a tetragonal FrCdP(100) slab (space group P4/nmm) (d_slab = 15.7 Å) was studied in HSEsol+SOC, where its calculated minimum direct band gap equals 0.668 eV.

a rhombohedral Be₂Zn₃Se₅(11-20) slab (space group R3m) (d_slab = 3.8 Å) was studied in HSE06, where its calculated minimum direct band gap equals 3.888 eV.

tetragonal ordered Ga₀.₂Al₀.₈As (space group I-4m2) was studied in HSE06, where its calculated minimum direct band gap equals 2.126 eV.

Within HSE12, a monoclinic Y₂ScAlO₆(010) slab (space group P2₁/c) (d_slab = 8.3 Å) is found to have a calculated minimum direct band gap of 5.299 eV.

Within HSE06, orthorhombic Ag₂SnSSe₂ (space group Cmc2₁) is found to have a calculated minimum direct band gap of 0.933 eV.

Within BEEF-vdW, LiSnBr3 (space group R3c) is found to have a calculated minimum direct band gap of 2.995 eV.

The (110) surface of LiBi3O4At2 (space group Amm2) (4.0 Å film) was studied in HSE06, where its calculated minimum direct band gap equals 2.886 eV.

Measurements on bulk ScVO4 (I41/amd) find an optical gap of 3.49 eV (77 K, lowest band of the luminescence excitation spectrum). The (110) surface of zircon-type ScVO4 (space group I41/amd) (7.2 Å film) was studied in r2SCAN, where its calculated minimum direct band gap equals 2.821 eV.

a monoclinic lanthanum pyrosilicate(110) slab (space group C2/m) (d_slab = 17.0 Å) was studied in HISS, where its calculated minimum direct band gap equals 6.055 eV.

Measurements on bulk Sc2S3 (Fddd) find a band gap of 2.53 eV (powder, diffuse reflection spectroscopy). Within HSE06, the (010) surface of Sc2S3 (space group Fddd) (10.3 Å film) is found to have a calculated minimum direct band gap of 2.187 eV.

monoclinic SnZnS₂ (space group Cm) was studied in GW (G0W0@PBE), where its calculated minimum direct band gap equals 2.519 eV.

The (010) surface of ScWN3 (space group P21/m) (5.2 Å film) was studied in HSE06, where its calculated minimum direct band gap equals 2.187 eV.

K3OBr (space group P4/mbm) was studied in HSE06, where its calculated minimum direct band gap equals 2.139 eV.

In experiments on bulk AlP (cubic, F-43m), the smallest direct gap is 3.6 eV (4.2 K, at Γ point). Within HISS, a tetragonal aluminum monophosphide(001) slab (space group P4₂/mnm) (d_slab = 3.9 Å) is found to have a calculated minimum direct band gap of 3.687 eV.

Within r2SCAN+D4, InGa4AlSb6 (space group Cm) is found to have a calculated minimum direct band gap of 0.623 eV.

a rhombohedral NaLuPo₂(11-20) slab (space group R-3m) (d_slab = 4.4 Å) was studied in PBEsol, where its calculated minimum direct band gap equals 1.677 eV.

Within PBEsol, a monoclinic Pb₂PdCl₆(001) slab (space group P2₁/c) (d_slab = 8.1 Å) is found to have a calculated minimum direct band gap of 1.813 eV.

The (11-20) surface of PbSn2S3 (space group P-3m1) (4.1 Å film) was studied in TASK, where its calculated minimum direct band gap equals 2.500 eV.

a monoclinic ordered Hg₀.₂₅Zn₀.₇₅Te(010) slab (space group Cm) (d_slab = 8.7 Å) was studied in PBEsol+D3(BJ), where its calculated minimum direct band gap equals 1.614 eV.

a hexagonal MgPbSSe(11-20) slab (space group P-6m2) (d_slab = 4.0 Å) was studied in HISS, where its calculated minimum direct band gap equals 3.014 eV.

A sheet of monoclinic HfTeSe₄ (space group C2/m) (3-layer slab) was studied in HSE06+D3, where its calculated minimum direct band gap equals 1.242 eV and its harmonic mean of the directional hole effective masses equals 0.208 m_e.

In experiments on bulk Ta2O5 (Amm2), the band gap is 4.0 eV (powder, diffuse reflectance). Within HSE06, the (001) surface of B-Ta2O5 (space group C2/c) (8.0 Å film) is found to have a calculated minimum direct band gap of 4.565 eV.

Within HSE06, a trigonal MgPb₂SSe₂(11-20) slab (space group P3m1) (d_slab = 4.1 Å) is found to have a calculated minimum direct band gap of 3.091 eV.

Cu2CrSe4 (space group I-42m) was studied in HISS, where its calculated minimum direct band gap equals 1.204 eV.

Within HSE06, an alpha-cristobalite beryllium difluoride(001) slab (d_slab = 9.9 Å) is found to have a calculated minimum direct band gap of 8.983 eV.

The (110) surface of NaPbIrH6 (space group F-43m) (10.4 Å film) was studied in HISS, where its calculated minimum direct band gap equals 3.301 eV.

Within HISS, a sheet of AlGeTe3 (space group P-31m) (1 layer) is found to have a calculated minimum direct band gap of 2.380 eV and a harmonic mean of the directional hole effective masses of 0.234 m_e.

a monoclinic aluminum orthoniobate(001) slab (space group P2/c) (d_slab = 12.2 Å) was studied in HSE06, where its calculated minimum direct band gap equals 4.392 eV.

a tetragonal NaTaN₂(110) slab (space group I-42d) (d_slab = 7.5 Å) was studied in HISS, where its calculated minimum direct band gap equals 2.568 eV.

The (11-20) surface of In3Al2P4Sb (space group R3m) (6.2 Å film) was studied in LDA, where its calculated minimum direct band gap equals 0.379 eV.

Within HSE12s, an orthorhombic Sr₂Zn₃O₅(010) slab (space group Immm) (d_slab = 8.4 Å) is found to have a calculated minimum direct band gap of 3.322 eV.

a rhombohedral ordered Ca₂NBr₀.₅I₀.₅(11-20) slab (space group R-3m) (d_slab = 5.6 Å) was studied in HSE06, where its calculated minimum direct band gap equals 1.308 eV.